DFT results

SCAN predicts that AlInPAs (space group Pmm2) has a mean atomic volume of 24 Å^3/atom.
LDA predicts that Co2MoW (space group Cmmm) has a mean atomic volume of 12 Å^3/atom.
GFN1-xTB (tight binding) predicts that beta-Ga2O3 (space group C2/m) (+1.5% uniaxial strain along [100]) has a mean atomic volume of 11 Å^3/atom. In the lab, unstrained Ga2O3 (C2/m) shows a volume of 10.44 Å³/atom (273 K, diffraction).
r²SCAN gives cadmium phosphide (space group Pn-3m) a mean atomic volume of 24 Å^3/atom. Measurements on Cd3P2 (Pn-3m) find a volume of 22.25 Å³/atom (diffraction).
GGA-PBEsol predicts that CuAuRb6O2 (space group P-6m2) ((0001) in-plane biaxial strain of +1.2%) has a mean atomic volume of 34 Å^3/atom.
GGA-PBE predicts that Ru3VTa2B3 (space group Pmma) has a mean atomic volume of 12 Å^3/atom.
GFN1-xTB (tight binding) gives titanium dioxide (space group Fd-3m) ((001) in-plane biaxial strain of -1.2%) a mean atomic volume of 21 Å^3/atom. Experimentally, unstrained TiO2 (P42/mnm) has a volume of 10.40 Å³/atom (diffraction).
EAM (force field) predicts that Pd2CoFe9 (space group P4/mmm) has a mean atomic volume of 12 Å^3/atom.